According to DFT-r2SCAN, irarsite (IrAsS) (P2₁3) has a formation energy of -0.70 eV/atom.
According to G₀W₀@r²SCAN, BeSiP2 (I-42d) has a computed least direct gap by G0W0 with spin-orbit coupling of 2.11 eV and a computed excess of the least direct gap over the band gap by G0W0 with spin-orbit coupling of 0.00 eV.
At the Boltzmann equation in r²SCAN+rVV10 level, CeOBr2 (P63/mmc) shows a share of the lattice thermal conductivity that is tunnelling between modes at 300 K by the Boltzmann equation in r2SCAN of 2.37 %, a ratio of the best direction's lattice thermal conductivity to the worst's at 300 K by the Boltzmann equation in r2SCAN of 3.95, a lattice thermal conductivity in its worst direction at 300 K by the Boltzmann equation in r2SCAN of 1.15 W/(m K), a mean width of the phonons, as a share of their frequency, at 300 K by the Boltzmann equation in r2SCAN of 2.44 % and a mean lattice thermal conductivity at 300 K by the Boltzmann equation in r2SCAN of 3.42 W/(m K).
At the DFT-r2SCAN level, monoclinic Ag₂CdSiSeS₃ (Cm) shows a shear modulus of 16 GPa and a Young's modulus of 45 GPa.
According to DFT-r2SCAN, orthorhombic Mn₂Co₃Ga (Cmmm) has a net magnetic moment of 0.00 μB/atom.
At the DFT-r2SCAN level, the (11-20) surface of BaCeN2 (P63/mmc) shows a surface energy of 0.77 J/m2.
At the r²SCAN+rVV10 level, D019 Fe₃Sn (P6₃/mmc) shows a volume of 14.0 Å³/atom. As measured, it has a volume of 13.98 Å³/atom (diffraction).
According to DFT-r2SCAN, Fe3Ni13 (P-6m2) has a largest atomic moment of 3.15 μB, a magnetisation of 1.24 T, a size of the spin polarisation at Fermi level of 64 % and a lead of parallel spins over the best other order of 35 meV per magnetic atom.
At the DFT-r2SCAN level, the (221) surface of Ta4BeAl (P4/mcc) shows a surface energy of 3.02 J/m2.
At the DFT-HSE06 level, orthorhombic strontium metatantalate (SrTa₂O₆) (Pnma) shows a volume of 13.2 Å³/atom. In the lab, SrTa2O6 (Pnma) shows a volume of 13.12 Å³/atom (diffraction).
According to DFT-r2SCAN, the (40-1) surface of monoclinic WOI₂Br (C2/m) has a surface energy of 0.04 J/m2.
According to DFT-r2SCAN, monoclinic Ce₂CoSi₂ (C2/m) (remark: the magnetic order is undecided) has a largest atomic moment of 0.91 μB, a magnetisation of 0.10 T and a size of the spin polarisation at Fermi level of 61 %.
At the Boltzmann equation in r²SCAN level, orthorhombic Cu₃AsSe₂S₂ (Pmn2₁) shows a share of the lattice thermal conductivity that is tunnelling between modes at 300 K by the Boltzmann equation in r2SCAN of 5.47 % and a mean width of the phonons, as a share of their frequency, in r2SCAN at 300 K of 3.3 %.
According to DFT-r2SCAN, sulvanite-type copper tantalum telluride has a lattice thermal conductivity in its best direction at 300 K by the Boltzmann equation in r2SCAN of 4.37 W/(m K).
At the DFT-r2SCAN level, hexagonal HoHfB₄ (P6/mmm) shows a shear modulus of 213 GPa and a Young's modulus of 480 GPa.
According to DFT-r2SCAN, the (110) surface of tetragonal ordered Mg₀.₅Hg₀.₂₅Cd₀.₂₅S (I-42m) has a surface energy of 0.51 J/m2.
At the r²SCAN+U level, cubic EuCu₃O₄ (Pm-3n) shows a computed band gap of 0.00 eV.
According to r²SCAN+rVV10, the (21-31) surface of In6WO12 (R-3) (remark: perhaps lowered by a distortion) has a surface energy of 1.22 J/m2.
At the r²SCAN+rVV10 level, orthorhombic Tm₃Ni₂Hg₂ (Cmmm) shows a density of 12.11 g/cm³, an energy above competing phases of 8 meV/atom and a states at Fermi level of 0.55 per eV per atom.
At the r²SCAN+rVV10 level, tetragonal CaGaAlSe₄ (I-4) shows a lattice thermal conductivity along a at 300 K by the Boltzmann equation in r2SCAN of 0.85 W/(m K), a lattice thermal conductivity along b at 300 K by the Boltzmann equation in r2SCAN of 0.85 W/(m K), a lattice thermal conductivity along c at 300 K by the Boltzmann equation in r2SCAN of 0.46 W/(m K), a free path beyond which half of the heat is carried at 300 K by the Boltzmann equation in r2SCAN of 4.0 nm, a mean lattice thermal conductivity with one isotope of each element at 300 K by the Boltzmann equation in r2SCAN of 0.72 W/(m K) and a share of the heat-carrying phonons' scattering that is by four-phonon collisions at 300 K by the Boltzmann equation in r2SCAN of 31.0 %.
According to r²SCAN with independent particles and G0W0's gap, at long wavelengths, tetragonal ordered Mg₀.₂Cd₀.₈Te (I-4) has a long-wave birefringence by independent particles of 0.000 and a long-wave refractive index by independent particles of 2.51.
According to PBE0, Ba3La4O9 (R3) has a computed least direct gap of 5.12 eV, a computed band gap with spin-orbit coupling of 5.07 eV, a density of 5.87 g/cm³ and an energy above competing phases of 46 meV/atom.
According to r²SCAN, intrinsic part, bands filled at 300 K, orthorhombic TaPdSi (Pnma) has a spin Hall conductivity in r2SCAN of -328 ħ/e S/cm and a spin Hall conductivity in r2SCAN with the spin along its own flow of 135 ħ/e S/cm.
According to the Boltzmann equation for a metal (r²SCAN, scaled by Ziman's formula, with PBEsol's spin-orbit correction), hexagonal HfTaAlC (P6₃mc) (spin-orbit: if heavy) has a phonon-limited resistivity at 77 K by Ziman's formula in r2SCAN, with any correction for spin-orbit coupling of 2.27 μΩ cm.
According to r²SCAN+rVV10, the (011) surface of orthorhombic TlWSbO₆ (Ima2) (remark: may be polar) has a surface energy of 1.12 J/m2.
At the DFT-r2SCAN level, the (20-1) surface of Mg2WN3 (C2/c) shows a surface energy of 0.82 J/m2.
At the DFT-r2SCAN level, tetragonal Y₂Ni₂In (P4/mbm) shows a density of 6.85 g/cm³, an energy above competing phases of 34 meV/atom, a cohesive energy of 4.49 eV/atom and a states at Fermi level of 0.62 per eV per atom.
At the r²SCAN, harmonic level, hexagonal Y₃InN₂ (P6₃/mmc) (element: In, at: M) shows a root-mean-square displacement of In along one axis at 0 K by r2SCAN of 0.0452 Å and a root-mean-square displacement of In along one axis at 298 K by r2SCAN of 0.116 Å.
According to DFT-r2SCAN, ZnIn2SnO6 (Ibca) has a density of 6.84 g/cm³, an energy above competing phases of 30 meV/atom and a cohesive energy of 4.44 eV/atom.
According to r²SCAN+rVV10, orthorhombic LiAu₂Ga₂ (Pmmn) has a volume of 17.1 Å³/atom.
According to DFT-PBEsol, the (100) surface of monoclinic Nd₂IrAg (P2₁/m) has a surface energy of 0.88 J/m2.
At the r²SCANh level, triclinic Sm₃AuO₆ (P-1) shows an electronic permittivity of 4.48, a lowest optical vibration at Γ of 68 cm⁻¹ and a highest vibration at Γ, with the longitudinal shift of 686 cm⁻¹.